DFT-PBE gives Zn2SeTe (P-4m2, #115) a lattice constant a of 4.222 Å, a lattice constant c of 5.948 Å, a density of 5.284 g/cm³ and a mean distance to the nearest neighbour of 2.553 Å.

DFT-PBE predicts that Zn3O2S (Imm2, #44) (pressurized to 3 GPa) has a lattice constant a of 3.446 Å, a lattice constant b of 10.34 Å, a lattice constant c of 4.764 Å, a density of 5.089 g/cm³, a mean distance to the nearest neighbour of 2.042 Å and a shortest distance from Zn to its first shell of neighbours of 1.992 Å.

DFT-PBEsol gives CdPbSSe (R3m) (+0.8% biaxial strain in the (0001) plane) a lattice constant a of 4.100 Å, a lattice constant c of 19.71 Å, a density of 7.476 g/cm³, a mean distance to the nearest neighbour of 2.817 Å, a shortest distance from Se to its first shell of neighbours of 2.837 Å and a longest distance from Se to its first shell of neighbours of 3.009 Å.

DFT (r2SCAN) predicts that NaHSeO4 (sodium biselenate) (P2_1/c, #14) (uniaxial strain ε = +2.4% along [001]) has a lattice constant a of 5.247 Å, a lattice constant b of 7.831 Å, a lattice constant c of 9.505 Å, a density of 3.063 g/cm³, a mean distance to the nearest neighbour of 1.557 Å and a shortest distance from O to its first shell of neighbours of 1.007 Å. Experiment gives NaHSeO4 (P21/c) a = 5.295, b = 7.873 Å (diffraction structure determination, on the paper's own axes).

DFT-PBE predicts that thortveitite (scandium pyrosilicate) (biaxially strained by -1% in the (001) plane) has a lattice constant a of 6.495 Å, a lattice constant b of 8.501 Å, a lattice constant c of 4.777 Å, a density of 3.329 g/cm³, a mean distance to the nearest neighbour of 1.720 Å and a shortest distance from Sc to its first shell of neighbours of 2.088 Å. In experiments on Sc2Si2O7 (C2/m), a = 6.505, b = 8.501, c = 4.68 Å (295 K, powder X-ray diffraction, on the paper's own axes). In experiments on unstrained Sc2Si2O7 (C2/m), the density is 3.39 g/cm³.

DFT-PBE gives PdNiSi2 (Pmc2_1, #26) a lattice constant a of 3.396 Å, a lattice constant b of 5.931 Å, a lattice constant c of 5.411 Å, a density of 6.744 g/cm³, a mean distance to the nearest neighbour of 2.349 Å and a shortest distance from Pd to its first shell of neighbours of 2.417 Å.

DFT-PBE gives CrSi (chromium monosilicide) (P6_3/mmc, #194) (ferromagnetically ordered) a lattice constant a of 4.144 Å, a lattice constant c of 4.652 Å, a density of 3.844 g/cm³ and a mean distance to the nearest neighbour of 2.326 Å. In the lab, CrSi (cubic, P213) shows a density of 5.42 g/cm³.

DFT-PBEsol predicts that NbSiC2 (P6_3mc, #186) (pressurized to 10 GPa) has a lattice constant a of 3.157 Å, a lattice constant c of 10.78 Å, a density of 5.175 g/cm³, a mean distance to the nearest neighbour of 1.923 Å, a shortest distance from Nb to its first shell of neighbours of 2.014 Å and a longest distance from Nb to its first shell of neighbours of 2.150 Å.